Compound  Space group  System  Functional  Remark  Calculated E_gap [eV]  experiment
HfTiVSe6  Cm  sheet, 1 layer  HISS  -  0.00  -
TiMnPtAl  F-43m  (1 1 0)-oriented surface, 8.5 Å thin film  HISS  doubtful  0.63  -
MgZn2O3  P-3m1  (10-10) surface, 7.8 Å film  DFT (LDA)  -  0.91  MgZn2O3 (alloy, P63mc): band gap = 3.99 eV (film, optical transmission)
Ti3VPd8  C2/m  -  hybrid DFT (HSE06)  -  0.00  -